CsMnS₂ in #12; r²SCAN+rVV10; atomic volume: 29.3 Å³ per atom
C₁₃H₉ClCu₂N₄ in #2; r²SCAN+rVV10; atomic volume: 10.6 Å³ per atom
CaWO₄ (calcium tungsten oxide) in #14; r2SCAN; atomic volume: 12.9 Å³ per atom; vs experiment: CaWO4 (I41/a): volume = 13.02 Å³/atom (298 K, diffraction)
YCrRh₄Ga₂ in #123; r2SCAN; atomic volume: 15.0 Å³ per atom
LaTiIr₂Al in #119; r2SCAN; atomic volume: 19.4 Å³ per atom
TaNb₁₄Rh in #65; r2SCAN; atomic volume: 17.7 Å³ per atom
FrMnF₄·2H₂O in #15; r²SCAN+U; atomic volume: 13.3 Å³ per atom
K₃VO₂S₂ in #14; r2SCAN; atomic volume: 23.8 Å³ per atom
Fr3Cm(PO4)2 in P-3m1; r2SCAN; atomic volume: 19.0 Å³ per atom
RuAgP in #129; r2SCAN; atomic volume: 15.7 Å³ per atom
Y₅AgAu₄ in #123; r2SCAN; atomic volume: 23.2 Å³ per atom
Sr₃Sc₂IrO₉ in #164; r2SCAN; atomic volume: 13.1 Å³ per atom
Y₃AgAl₂ in #123; r2SCAN; atomic volume: 23.6 Å³ per atom
BaLa2Co in P-3m1; r2SCAN; atomic volume: 37.0 Å³ per atom
Fr2GeS4 in C2/m; r²SCAN+rVV10; atomic volume: 33.1 Å³ per atom
Cr5MnIr6 in Immm; r2SCAN; atomic volume: 13.6 Å³ per atom